Crystal, Symmetry, System, Method, Remark, Result, experiment
BaH2SiP4O14, P-1, at 300 K, r2SCAN, -, frequency below which phonons contribute 50% of κL in 100 nm grains 97 cm-1; frequency below which phonons contribute 90% of κL in 100 nm grains 478 cm-1, -
VO2, C2/c, -, r2SCAN+U, -, root-mean-square displacement of V along one axis at 0 K 0.038 angstrom; root-mean-square displacement of O along one axis at 0 K 0.057 angstrom, -
SnRhCuS4, Imma, -, r2SCAN, -, ion-clamped dielectric constant 11.2; lattice contribution to the static dielectric constant 2.77; n 3.34; birefringence Δn 0.089; normal-incidence reflectivity from ε∞ 0.291; clamped-ion polarisability 24.1 Å³ per formula unit, -
MoCu2Se4, I-42m, -, r2SCAN+rVV10, -, phonon cut-off frequency ν_max 343 cm-1; zone-center wavenumber νLO of the highest longitudinal mode 343 cm-1; centroid of the phonon DOS 168 cm-1; TD derived from the average phonon frequency 322 K; largest frequency gap in the phonon band structure 64 cm-1; vibrational energy at 0 K 31.3 meV per atom, -
DyKS2, R-3m, -, r2SCAN and r2SCAN+rVV10, -, highest polar LO phonon frequency 304 cm-1, -
Ti9La4Si4O30, C2/m, -, r2SCAN+U, -, net spin moment 0.09 μ_B/atom, -
Bi2CaO5, Cmcm, -, r2SCAN, -, enthalpy of formation -1.60 eV/atom, -
Li2B4O7, I41cd, -, r2SCAN, -, static dielectric constant ε0 6.2, "static permittivity 9.5 (single crystal, for (110)-<001> SAW cut)"
PdBa2O2F2, I4/mmm, -, r2SCAN, -, average volume per atom 17.3 A^3/atom, volume 17.19 Å³/atom (diffraction)
Al2Se2S, I41md, evaluated at temperature T = 300 K, r2SCAN+rVV10, -, ω at 50% κph accumulation 33 cm-1; ω at 90% κph accumulation 107 cm-1, -
Sb2Se3, R-3c, negative charge carriers (e⁻), HSE06 + SOC, -, thermopower S with 1e+18 carriers/cm³ at 600 K -126 μV/K; thermopower S with 1e+19 carriers/cm³ at 600 K -374 μV/K; thermopower S with 1e+20 carriers/cm³ at 600 K -227 μV/K; thermopower S with 1e+21 carriers/cm³ at 600 K -79 μV/K, -
ordered In0.75Al0.25Sb, P-43m, -, r2SCAN + SOC, "The undoped crystal's own electrons and holes change the coefficient by 10 μV/K or more up to 10¹⁸ per cm³ at 600 K and up to 10¹⁹ at 900 K, and the second set's often at heavier doping and lower temperature too. Those values, of which some even have their sign reversed, hang on the gap, and on giving electrons and holes the same relaxation time. r2SCAN usually makes a gap too narrow. HSE06 gives these bands a gap of 0.60 eV", intrinsic σ/τ at 300 K 0.00055 ×10¹⁸ per Ω m s; intrinsic σ/τ at 600 K 0.060 ×10¹⁸ per Ω m s; intrinsic σ/τ at 900 K 0.34 ×10¹⁸ per Ω m s, -